Simulation summary

The (110) surface of tetragonal AlCoAg (I4mm, no. 107) (6.1 Å film) was studied in PBEsol, where its vacuum work function equals 4.70 eV. A neutral vacant germanium site in rhombohedral GeSb₂Se₄ (R-3m, no. 166) (28-atom cell) was studied in PBEsol, where its electronic density of states near the Fermi level (within about 0.4 eV) equals 0.392 states/eV per atom. Measurements on bulk Y2O3 (Ia-3) find a band gap of 5.6 eV (approximate value). The (11-20) surface of A-type Y₂O₃ (P-3m1, no. 164) (7.3 Å film) was studied in PBEsol, where its theoretical minimum direct band gap equals 2.940 eV. Within PBE, the (001) surface of reidite (ZrSiO₄) (I4₁/a, no. 88) (5.3 Å film) is found to have a ⟨dNN⟩ of 1.747 angstrom, a z_max − z_min of the slab's atomic positions of 4.327 angstrom and a minimum distance between any two atoms of 1.678 angstrom. Within PBE, the (100) surface of orthorhombic AlGa₂NP₂ (Imm2, no. 44) (3.6 Å film) is found to have a surface formation energy of 0.61 J/m2. Within PBE, Ba2HfO4 (I4/mmm) is found to have an average volume per atom of 16.9 Å³/atom. The (100) surface of tetragonal SnSi₂Ge₃ (I-4m2, no. 119) (4.0 Å film, hydrogen-capped) was studied in optB86b-vdW, where its E_vac − E_VBM equals 4.78 eV. Measurements on undoped CdTe (zincblende, F-43m) find a band gap of 1.56 eV (300 K). Within WC, a neutral vacant tellurium site in trigonal CdTe (P3m1, no. 156) (36-atom cell) is found to have a theoretical largest spacing between adjacent energy levels near the Fermi level of 1.170 eV and a theoretical E_LUMO − E_HOMO of 1.170 eV. Within PBE+D3(BJ), hexagonal AlBNAs (P-6m2, no. 187) is found to have an average volume per atom of 15.2 Å³/atom. Within HSE06, monoclinic Lu₂GeSiO₇ (Cm, no. 8) is found to have a theoretical electronic band gap of 6.14 eV. Within r2SCAN, the (010) surface of monoclinic GaAl₂InAs₃Sb (Cm, no. 8) (8.3 Å film) is found to have a surface formation energy of 0.65 J/m2. Copper at the cobalt position in fluorite-type CoSi₂ (Fm-3m, no. 225) (1 in 8) was studied in AM05, where its electronic density of states near the Fermi level (within about 0.4 eV) equals 0.270 states/eV per atom. The (100) surface of D022-Ga₃Ti (5.7 Å film) was studied in r2SCAN, where its vacuum work function equals 4.40 eV. Pb5S2Se2Te (I4mm) was studied in LDA, where its theoretical minimum direct band gap equals 0.314 eV. Within PBEsol, Os (P63/mmc) (remark: doubtful) is found to have an electronic density of states near the Fermi level (within about 0.4 eV) of 0.562 states/eV per atom. The (100) surface of orthorhombic ZrHfO₄ (Pmmn, no. 59) (7.2 Å film) was studied in PBE, where its conduction band minimum below the vacuum level equals 2.43 eV. The (001) surface of orthorhombic Mo₂WSi₆ (C222, no. 21) (6.6 Å film) was studied in LDA, where its vacuum work function equals 4.55 eV. Within rSCAN, B20 SnRh (remark: doubtful) is found to have an electronic density of states near the Fermi level (within about 0.2 eV) of 0.215 states/eV per atom. Pb6S5Se (C2/m) was studied in PBE, where its ΔHf equals -0.56 eV atom⁻¹. Within r2SCAN+D3(BJ), a nanosheet of rhombohedral Bi₂Te₂Se (R-3m, no. 166) (1 layer) is found to have an E_vac − E_VBM of 5.58 eV. The (110) surface of cubic AlNiReLu (F-43m, no. 216) (4.4 Å film) was studied in vdW-DF, where its electronic density of states near the Fermi level (within about 0.2 eV) equals 0.895 states/eV per atom. Hg substituting for In (site 2 of 2) in Sc2In2AlGaN6 (Pmm2) (1 in 4) was studied in AM05 (remark: doubtful: it includes the strain energy of another functional's geometry), where its substitutional energy equals 2.11 eV. Phosphorus at the oxygen position (site 3 of 3) in monoclinic TiSi₂O₆ (C2, no. 5) (16.7% P) was studied in RPBE, where its theoretical largest spacing between adjacent energy levels near the Fermi level equals 0.882 eV and its theoretical E_LUMO − E_HOMO equals 0.849 eV. Within LDA, F substituting for N (site 4 of 6) in HfZrTiN3 (P3m1) (16.7% F) is found to have a cell length a of 3.112 angstrom, a cell length c of 16.80 angstrom, a mean dopant–neighbour distance over the 6 closest atoms of 2.503 angstrom and a ΔV/V (per-atom volumes) of 10.42 %. tetragonal YSi₂TaO₈ (I-4m2, no. 119) was studied in HSE06@PBE, where its theoretical largest spacing between adjacent energy levels near the Fermi level equals 5.400 eV and its theoretical E_LUMO − E_HOMO equals 5.400 eV. Within PBEsol, a neutral vacant silicon site in B20 NiSi (P2₁3, no. 198) (32-atom cell) is found to have an electronic density of states near the Fermi level (within about 0.4 eV) of 0.336 states/eV per atom. Within LAK, tetragonal zircon VBiO₄ is found to have a theoretical minimum direct band gap of 3.032 eV. orthorhombic Ga₂AlRh₃Th₃ (Amm2, no. 38) was studied in r2SCAN, where its electronic density of states near the Fermi level (within about 0.4 eV) equals 0.604 states/eV per atom and its excess enthalpy over a mechanical mixture of P-62m ThRhAl and P-62m ThRhGa equals -3.281 meV per atom. In the lab, Ca4Sb2O (I4/mmm) shows a volume of 25.53 Å³/atom (diffraction). Within r2SCAN, anti-K2NiF4-type Ca₄Sb₂O is found to have an average volume per atom of 25.7 Å³/atom. The (100) surface of polar orthorhombic ZrO₂ (10.5 Å film) was studied in PBEsol, where its E_vac − E_VBM equals 7.34 eV. Within PBEsol, the (11-20) surface of trigonal SiGe (P3m1, no. 156) (7.9 Å film, hydrogen-capped) is found to have a distance between the slab's top and bottom atomic planes, not counting H of 5.979 angstrom and a minimum interatomic distance excluding H atoms of 2.351 angstrom. The (100) surface of orthorhombic TiSe (Pnma, no. 62) (9.6 Å film) was studied in PBE (remark: doubtful: it includes the strain energy of another functional's geometry), where its surface formation energy equals 1.20 J/m2.